Crystal  Space group  Case  Functional  Remark  Result  experiment
CsRbSr2P2  P4mm  -  GGA-PBEsol  doubtful  average ε∞ 5.998; long-wavelength refractive index n∞ averaged over polarisation directions 2.449  -
orthorhombic PdIrGe2  No. 26  -  GGA-PBEsol  -  Debye temperature from elastic constants 340.4 K  -
trigonal RbYSnBr6  No. 149  cell parameters taken from RbScSnBr6  GGA-PBEsol  without LO-TO splitting  maximum zone-center phonon frequency (no LO-TO splitting) 204 cm⁻¹  -
trigonal Mg2PbS3  No. 164  biaxial ε∥ = +2%, (0001) plane  M05  -  theoretical band-gap energy 2.74 eV  -
tetragonal BeZn2CdSe4  No. 111  -  HSEsol  -  theoretical Eg (direct) 2.328 eV  -
Nb5Zn  P-62m  -  r²SCAN+SOC  -  average volume per atom 17.8 Å³ per atom  -
monoclinic CdInGaSe2Te2  No. 5  -  GGA-PBEsol  -  enthalpy of formation -0.43 eV per atom  -
Ti2N2O  Fmmm  -  GGA-PBEsol  doubtful: it relaxed to a cell whose proportions differ from the given one's by over 8%  average ε∞ 9.426; long-wavelength refractive index n∞ averaged over polarisation directions 3.070  -
rhombohedral Cd3Hg2S5  No. 160  -2% [0001] uniaxial strain  GGA-PBEsol  -  energy difference ΔE with respect to the unstrained lattice 2.063 meV atom⁻¹; uniaxial stress σ (positive in tension) -1.317 GPa  -
6H-ZnS  -  -  r²SCAN  -  average volume per atom 19.6 Å³ per atom  ZnS (16-layer polytype, P63mc): volume 19.78 Å³/atom (diffraction)
tetragonal ScPtCu2  No. 123  10 GPa  GGA-PBEsol  without LO-TO splitting  maximum zone-center phonon frequency (no LO-TO splitting) 280 cm⁻¹  -
orthorhombic La2CuSbS5  No. 46  -  r²SCAN  -  enthalpy of formation -1.56 eV per atom  -